First-principles data

Crystal, Space group, Case, measured, Functional, Remark, Result
copper cadmium germanium selenide (Cu₂CdGeSe₄), Aem2, -, -, DFT (r2SCAN), -, formation energy -0.40 eV per atom
Cd6S2SeTe3, Cm, +2% biaxial strain in the (001) plane, -, MS2, -, mean electron effective mass 0.09 electron masses
CaNaAs, F4̄3m, -, -, hybrid DFT (HSE06), -, formation energy -0.97 eV per atom
NiCo, Pmma, under 10 GPa pressure, "Co0.5Ni0.5 (alloy, Fm-3m) at ambient pressure: magnetic anisotropy constant -0.0108 MJ/m³ (293 K, K1; composition in %); NiCo (alloy, Fm-3m) at ambient pressure: ordered moment 1.8 μB (for Co, neutron diffuse scattering)", DFT (PBEsol), -, density of states within about 0.2 eV of the Fermi level 1.019 states/eV per atom; mean Fermi velocity 2.667 10⁵ m/s; spin polarisation near the Fermi level -71.70 %; largest spin moment on one atom 1.655 μB; magnetocrystalline anisotropy (positive for an easy axis) 0.006 meV/atom; magnetocrystalline anisotropy per volume (positive for an easy axis) 0.097 MJ/m³
Bi₂Zr₃P, Cmcm, -, -, DFT-LDA, doubtful: it includes the strain energy of another functional's geometry, formation energy -0.74 eV per atom
CoNb₂, I4/mcm, -, -, DFT (r2SCAN), -, volume 15.4 Å³ per atom
Rh₇Ge, Pmm2, -, -, MACE-MPA-0 (machine-learned potential), without LO-TO splitting, highest zone-center phonon frequency 219 cm⁻¹
AgNiRh₂Co₂, Amm2, using the Co₂Cu₂NiAg cell parameters, -, DFT (PBEsol), -, mean distance to the nearest neighbour 2.468 Å; mean distance from the Rh site to its 12 nearest neighbours 2.555 Å